First-principles data

crystal  symmetry  case  theory  remark  result  observed
Y2Au2Bi  P4/mbm  (100) surface, 3.9 Å film  rev-vdW-DF2  -  D(E) averaged from about 0.2 eV below to about 0.2 eV above EF 0.623 states/eV per atom  -
Ag9BS6  P1  neutral B-on-S antisite (site 3 of 6), 32-atom cell, from the pure elements  LDA  doubtful: it includes the strain energy of another functional's geometry  E_f 3.10 eV  -
Ca3NiAl3Si2  P-62m  (10-10) surface, 5.9 Å film  PBEsol  -  D(E) averaged from about 0.2 eV below to about 0.2 eV above EF 1.101 states/eV per atom  -
Ba2ThS6 (100)  No. 137  10.9 Å thick  HSE06  -  theoretical energy gap 2.19 eV  bulk Ba2ThS6 (P42/nmc): band gap 2.46 eV (optical measurement)
Ba2WO3F4  No. 9  Br-on-O substitution (BrO) (site 3 of 3), 1 out of 12  HSE06  -  theoretical maximum bandgap in the neighbourhood of the Fermi energy 3.538 eV; theoretical E_gap (HOMO-LUMO) 1.572 eV; M_tot per cell 1 Bohr magnetons; maximum local spin moment 0.382 Bohr magnetons  -
In3Se2S2  No. 160  -  r²SCAN  -  D(E) averaged from about 0.4 eV below to about 0.4 eV above EF 0.322 states/eV per atom  -
AuInSb  F-43m  (110) surface, 4.7 Å film  PBEsol  -  electron work function 4.47 eV  -
Fe2CoNi2 (10-11)  No. 166  8.6 Å thick  PBEsol  -  magnetic moment 1.64 μB/atom  -
KLi2SbSe4 (100)  No. 121  7.0 Å thick  LDA  -  ionisation energy 5.73 eV  -
Pb3Hg3SeTe2S3  Cm  -  PET-OMAD-S (machine-learned potential)  -  isotropic aggregate VS 0.887 km/s; Debye temperature from elastic wave velocities 96.46 K  -
MgPtZn  No. 216  -  PBEsol  doubtful  isotropic aggregate VS 1.550 km/s; Debye temperature from elastic wave velocities 198.3 K  -
Mg4Zn4S7Se  No. 156  Li-on-Zn substitution (LiZn) (site 4 of 4), 1 out of 12  r²SCAN  -  theoretical maximum bandgap in the neighbourhood of the Fermi energy 2.834 eV; theoretical E_gap (HOMO-LUMO) 0.000 eV  -
NiCu2Sn4 (010)  No. 12  10.3 Å thick  TM  doubtful: it includes the strain energy of another functional's geometry  surface energy σ 1.13 J/m2  -
ZrTaSi2C4  No. 1  -  SevenNet-l3i5 (machine-learned potential)  -  mean atomic volume 12.6 A^3/atom  -
TiPt3  -  (100) film, about 8 Å thick  r²SCAN  -  electron work function 4.88 eV  -
delta′-Ti2N  -  Mo-on-Ti substitution (MoTi), 1 out of 20  LDA  doubtful: it includes the strain energy of another functional's geometry  ΔE_sub 1.32 eV  -